MnSbSe2I (C2/m): theory against experiment

Volume
- experiment: 27.15 Å³/atom (153 K, diffraction)
- calculated, MACE-MPA-0 (machine-learned potential): 28.17 Å³/atom
- calculated, DFT (PBEsol): 25.79 Å³/atom
- calculated, DFT (PBE): 27.75 Å³/atom
- calculated, r2SCAN+rVV10: 27.01 Å³/atom
- calculated, DFT-LDA: 25.33 Å³/atom